Calculated properties

crystal & space group & system & functional & remark & result & expt. \\
\hline
Ti3Cu2Ru & Pmmn & - & LDA & - & average DOS within approximately ±0.4 eV of the Fermi level 0.865 states/eV per atom & - \\
AlB2-type ZrB2 & P6/mmm & -3.6% biaxial strain in the (0001) plane & AM05 & - & average volume per atom 9.5 Å³ per atom & unstrained ZrB2 (P6/mmm): volume = 10.18 Å³/atom (diffraction) \\
PtSe$_2$Zn & P$\bar{3}$m1, no. 164 & - & PBE & - & average DOS within approximately ±0.4 eV of the Fermi level 0.532 states/eV per atom & - \\
Ruddlesden-Popper HfO$_4$Sr$_2$ & I4/mmm, no. 139 & at 4 GPa & PET-OMAD-S (machine-learned potential) & - & elastic stiffness constant C$_{44}$ 65.80 GPa & - \\
Sb2POBr & P4/nmm & on the lattice of Sb2POCl & LDA & - & average DOS within approximately ±0.2 eV of the Fermi level 0.167 states/eV per atom & - \\
Al$_2$NiRh & P4/mmm, no. 123 & - & r²SCAN & - & average DOS within approximately ±0.2 eV of the Fermi level 0.404 states/eV per atom; average band velocity magnitude at E$_F$ 4.926 10⁵ m/s & - \\
tungsten diselenide & - & freestanding sheet & SCAN & - & electron work function 5.09 eV & - \\
CrRuCuGa & P4mm & at 12 GPa & CHGNet 0.3.0 (machine-learned potential) & doubtful: it relaxed to a cell whose proportions differ from the given one's by over 8% & average volume per atom 12.6 Å³ per atom & - \\
Ge$_3$SiSn$_2$ & Imm2, no. 44 & +1% biaxial strain in the (001) plane, other dimensions held & rSCAN & - & average DOS within approximately ±0.2 eV of the Fermi level 0.030 states/eV per atom & - \\
ordered Ge$_{0.25}$Si$_{0.75}$O$_2$ & P321, no. 150 & P321 order with 12% unlike pairs & r²SCAN & - & computed band gap 4.62 eV & - \\
beta-pyrochlore CsO$_6$Os$_2$ & - & at 9 GPa & r²SCAN+D3(BJ)+SOC & - & average volume per atom 13.7 Å³ per atom & - \\
ordered TaW$_{0.5}$Mo$_{0.5}$S$_4$ & Cm, no. 8 & +2.4% biaxial strain in the (001) plane & r²SCAN+D3(BJ) & - & a-axis length 25.65 Å; length of lattice vector b 3.330 Å; unit-cell edge length c 5.607 Å; density ρ 6.424 g/cm³; average nearest-neighbor distance ⟨d$_{NN}$⟩ 2.425 Å; shortest W–neighbor distance in the first coordination shell 2.404 Å & - \\
paraelectric PS$_3$Sn & - & +1.5% biaxial strain in the (001) plane & PET-OMat-S (machine-learned potential) & - & average volume per atom 24.6 Å³ per atom & unstrained PS3Sn (P21/c): volume = 22.66 Å³/atom (diffraction) \\
Bi$_3$S$_2$Sb$_3$Se$_4$ & P3m1, no. 156 & at 4.5 GPa & r²SCAN+D3(BJ) & - & ΔV/V -8.886 % & - \\
Al$_2$BiLaO$_6$ & P4/nbm, no. 125 & - & PBEsol & - & harmonic average of the effective mass of holes over crystal directions 1.020 mₑ; configurational energy (I$\bar{4}$2m ordering taken as zero) 3.735 meV atom⁻¹ & - \\
AlGaInP$_3$ & P3m1, no. 156 & started as P3m1 (form 2) & PBE & - & ΔH$_f$ -0.40 eV/atom & - \\
ordered CuCl$_{0.25}$I$_{0.75}$ & Cm, no. 8 & +1.8% shear strain between [001] and [010] & PBE & - & conduction-band effective mass 0.16 mₑ & - \\
C$_5$GeSi$_5$Sn & Cm, no. 8 & +1% biaxial strain in the (001) plane & r²SCAN & - & average DOS within approximately ±0.4 eV of the Fermi level 0.142 states/eV per atom; strain energy E$_s$ 2.000 meV atom⁻¹; direction-averaged in-plane stress σ$_{ip}$ (positive for tension) 1.873 GPa & - \\
Cd2Zn3Se2Te3 & R3m & - & PBE & - & computed smallest valence-to-conduction band gap at the same k-point 0.192 eV & - \\
Ti3NbN4 & I4/mmm & -0.5% biaxial strain in the (110) plane & PBEsol & - & average DOS within approximately ±0.2 eV of the Fermi level 0.435 states/eV per atom & - \\
SnTe$_3$Zn$_2$ & I4/mmm, no. 139 & - & PET-MAD-S 1.6 (machine-learned potential) & without LO-TO splitting & highest Γ-point phonon frequency 134 1/cm & - \\
CrMoN$_2$ & Pmm2, no. 25 & - & SevenNet-0 (machine-learned potential) & - & lowest optical phonon frequency at Γ (imaginary shown as negative) 126.7 1/cm & - \\
Ge$_3$O$_8$Zr & P2/m, no. 10 & - & PBEsol & - & Ge-site bond length averaged over the 6 nearest neighbours 1.916 Å & - \\
InGaAl2O6 & R3 & +2.4% biaxial strain in the (0001) plane, other dimensions held & WC & - & computed band gap 2.43 eV & - \\
1T-hafnium diselenide & P$\bar{3}$m1, no. 164 & +3% biaxial strain in the (0001) plane, other dimensions held & rev-vdW-DF2 & - & conduction-band effective mass 0.56 mₑ & - \\
ordered In$_{0.5}$Ga$_{0.5}$Sb & P3m1, no. 156 & - & MACE-MPA-0 (machine-learned potential) & - & ΔH$_f$ -0.13 eV/atom & - \\
wolframite-type ScTaO4 & P2/c & - & r²SCAN & - & ΔE relative to P$\bar{4}$m2 -149.0 meV atom⁻¹ & - \\
HfNZr & Cmmm, no. 65 & -2% uniaxial strain along [010] & PET-OMat-S (machine-learned potential) & - & lowest optical phonon frequency at Γ (imaginary shown as negative) -35.16 1/cm & - \\
B$_3$Ni$_2$Tm$_5$ & R$\bar{3}$m, no. 166 & - & PBE & - & a-axis length 3.553 Å; unit-cell edge length c 51.62 Å & - \\
O$_7$Sc$_2$Ti$_2$ & C2/m, no. 12 & +0.75% biaxial strain in the (010) plane & PBE & doubtful & harmonic average of the effective mass of holes over crystal directions 1.561 mₑ & - \\
NiRu & P4/mmm, no. 123 & on the lattice of NiFe & PET-OMat-S (machine-learned potential) & without LO-TO splitting & highest Γ-point phonon frequency 301 1/cm & - \\
SnSiO4 & I41md & - & PBE & - & computed band gap 2.51 eV & - \\